{"compound": "Sc2InGaO6", "space_group": "No. 146", "system": "-0.75% [11-20] uniaxial strain", "method": "HSE06 hybrid DFT", "calculated smallest direct gap [eV]": 4.908}
{"compound": "Ag3PTe4", "space_group": "No. 215", "method": "r2SCAN meta-GGA", "density of states within about 0.2 eV of the Fermi level [states/eV per atom]": 0.435}
{"compound": "zincblende HgS", "system": "biaxial ε∥ = +1.5%, (001) plane", "method": "MACE-MPA-0 (machine-learned potential)", "volume [Å³ per atom]": 27.3, "experiment": "unstrained HgS (F-43m): volume 25.05 Å³/atom (diffraction)"}
{"compound": "NiPd4In", "space_group": "No. 65", "system": "3 GPa", "method": "HISS", "remark": "doubtful: it relaxed to a cell whose proportions differ from the given one's by over 8%", "volume [Å³ per atom]": 15.0}
{"compound": "C16H10HgN4O2", "space_group": "No. 2", "method": "DFT-LDA", "remark": "doubtful: it includes the strain energy of another functional's geometry", "energy of formation [eV per atom]": -0.08}
{"compound": "LaCuSO", "space_group": "R3m", "method": "HSE06 hybrid DFT", "calculated smallest direct gap [eV]": 3.719, "experiment": "LaCuSO (tetragonal, P4/nmm): band gap 3.14 eV (direct)"}
{"compound": "InScCl6", "space_group": "No. 5", "method": "PET-OMat-S+D3(BJ) (machine-learned potential)", "bulk modulus [GPa]": 15}
{"compound": "Cs2BaPb2Te4", "space_group": "No. 12", "method": "MACE-MPA-0+D3(BJ) (machine-learned potential)", "bulk modulus [GPa]": 14}
{"compound": "Zn2SiTe4", "space_group": "No. 121", "method": "MACE-MPA-0 (machine-learned potential)", "shear modulus (Hill average) [GPa]": 15.58, "Young's modulus (Hill average) [GPa]": 39.66, "elastic constant C11 [GPa]": 46.89, "elastic constant C12 [GPa]": 17.54, "elastic constant C13 [GPa]": 24.41, "elastic constant C33 [GPa]": 36.01}
{"compound": "BaZnPbGa2", "space_group": "No. 44", "method": "PBEsol+D3(BJ)", "calculated band gap [eV]": 0.00}
{"compound": "bcc Hf", "method": "PET-OMat-S (machine-learned potential)", "volume [Å³ per atom]": 22.2, "experiment": "Hf (P63/mmc): volume 22.38 Å³/atom (diffraction)"}
{"compound": "Sr4TiGeO8", "space_group": "No. 65", "system": "lattice parameters set to Sr4SiGeO8 values", "method": "HSE06 hybrid DFT", "calculated smallest direct gap [eV]": 4.861}